Computed values

Task: estimate the r2SCAN+D3(BJ) result for MoIr2CuAl4 in P4mm.
Answer: atomic volume 13.5 Å³/atom

Task: estimate the r2SCAN meta-GGA result for wurtzite InSb in P6₃mc, hexagonal.
Answer: atomic volume 35.2 Å³/atom
Measurements on InSb (F-43m) find a volume of 34.12 Å³/atom (diffraction).

Task: estimate the MACE-MPA-0 (machine-learned potential) result for trigonal potassium lutetium niobium oxide (K₃LuNb₂O₈) in P3̄m1, trigonal.
Answer: atomic volume 18.2 Å³/atom

Task: estimate the PET-OMAD-S (machine-learned potential) result for cubic niobium oxide (NbO) in Pm3̄m, cubic.
Answer: atomic volume 12.3 Å³/atom
In the lab, NbO (Pm-3m) shows a volume of 12.44 Å³/atom (diffraction).

Q: What does MACE-MPA-0 (machine-learned potential) give for YAgSSe in Cmm2?
A: The atomic volume is 23.4 Å³/atom.

Q: What does r2SCAN+SOC give for orthorhombic Pt-Ir compound PtIr in Pmmn, orthorhombic?
A: The atomic volume is 14.8 Å³/atom.

Q: What does r2SCAN meta-GGA give for Ca3Mg3N4 in C2?
A: The atomic volume is 15.1 Å³/atom.

Q: What does r2SCAN+rVV10 give for trigonal manganese sulfide (MnS₂) in P3̄m1, trigonal?
A: The atomic volume is 18.3 Å³/atom.
In experiments on MnS2 (Pa-3), the volume is 18.76 Å³/atom (diffraction).

Task: estimate the rMS-RPBEl result for rhombohedral barium lead telluride (BaPbTe₂) in R3̄m, rhombohedral.
Answer: atomic volume 40.0 Å³/atom

Task: estimate the SOGGA result for tetragonal aluminum indium selenide (AlInSe₂) in P4/mmm, tetragonal.
Answer: atomic volume 22.0 Å³/atom

Q: What does HSE06 hybrid DFT give for VCo3S4 in P-43m?
A: The atomic volume is 16.6 Å³/atom.

Task: estimate the r2SCAN meta-GGA result for cubic molybdenum tungsten oxide (MoW₃O₈) in Pm3̄m, cubic.
Answer: atomic volume 10.0 Å³/atom

Task: estimate the HISS result for rhombohedral Cd₃Be₂SSe₄ in R3m, rhombohedral.
Answer: atomic volume 23.0 Å³/atom

Q: What does HSE06 hybrid DFT give for orthorhombic yttrium aluminum silicide (YAlSi) in Cmcm, orthorhombic?
A: The atomic volume is 21.8 Å³/atom.
Measurements on YAlSi (Cmcm) find a volume of 19.57 Å³/atom (diffraction).

Q: What does HSE06 hybrid DFT give for cubic Au-Rh compound Au₃Rh in Pm3̄m, cubic?
A: The atomic volume is 16.5 Å³/atom.

Q: What does r2SCAN+D4 give for monoclinic Ga₃AlN₃Sb in Cm, monoclinic (+2.4% biaxial strain in the (001) plane)?
A: The atomic volume is 14.6 Å³/atom.

Task: estimate the r2SCAN+D3(BJ) result for chalcopyrite CuGaSe2 in I-42d (+2.25% biaxial strain in the (110) plane).
Answer: atomic volume 22.1 Å³/atom
When unstrained CuGaSe2 (I-42d) is measured, the volume is 21.76 Å³/atom (293 K, diffraction).

Task: estimate the SevenNet-0 (machine-learned potential) result for orthorhombic VWCN in Amm2, orthorhombic.
Answer: atomic volume 9.7 Å³/atom

Q: What does GFN1-xTB (tight binding) give for Ga3BP4 in Amm2?
A: The atomic volume is 19.9 Å³/atom.

Q: What does MACE-MPA-0 (machine-learned potential) give for Zr3C in C2/m?
A: The atomic volume is 19.0 Å³/atom.

Task: estimate the r2SCAN meta-GGA result for monoclinic Si₂SO₃ in C2, monoclinic.
Answer: atomic volume 16.6 Å³/atom

Task: estimate the DFT (PBEsol) result for brownmillerite Ba₂In₂O₅ (+1.2% uniaxial strain along [100]).
Answer: atomic volume 16.8 Å³/atom
Measurements on unstrained Ba2In2O5 (Ima2) find a volume of 16.97 Å³/atom (diffraction).

Q: What does HSE06 hybrid DFT give for cubic copper selenide (Cu₂Se) in Pn3̄m, cubic?
A: The atomic volume is 24.0 Å³/atom.
As measured, Cu2Se (F-43m) has a volume of 16.60 Å³/atom (diffraction).

Q: What does DFT-LDA give for trigonal hafnium zirconium platinum sulfide (HfZrPtS₆) in P3m1, trigonal (+0.75% biaxial strain in the (0001) plane)?
A: The atomic volume is 19.6 Å³/atom.

Task: estimate the HSE06+D3(BJ) result for β-V₂O₅.
Answer: atomic volume 11.1 Å³/atom
Experimentally, V2O5 (Pmmn) has a volume of 12.91 Å³/atom (diffraction).

Task: estimate the HSE06 hybrid DFT result for InGa2AlSb4 in C2/m.
Answer: atomic volume 24.8 Å³/atom

Task: estimate the DFT (PBEsol) result for monoclinic MgZn₃SeSTe₂ in Pm, monoclinic.
Answer: atomic volume 25.2 Å³/atom

Task: estimate the r2SCAN meta-GGA result for Sr4ZrPb3O12 in P-1.
Answer: atomic volume 14.5 Å³/atom

Q: What does DFT (PBEsol) give for SrZnO2 in Pnma (at 8 GPa)?
A: The atomic volume is 12.3 Å³/atom.
In experiments on SrZnO2 (Pnma) at ambient pressure, the volume is 13.90 Å³/atom (diffraction).

Q: What does HSE06 hybrid DFT give for tetragonal manganese boride (Mn₂B) in I4/mcm, tetragonal?
A: The atomic volume is 8.3 Å³/atom.
Experiment gives it a volume of 9.29 Å³/atom (diffraction).

Task: estimate the SOGGA11 result for trigonal Fe-In compound Fe₅In in P3̄m1, trigonal.
Answer: atomic volume 13.9 Å³/atom

Task: estimate the PET-MAD-S 1.6+D3(BJ) (machine-learned potential) result for orthorhombic Sn₂HfSiO₈ in Cmmm, orthorhombic.
Answer: atomic volume 10.9 Å³/atom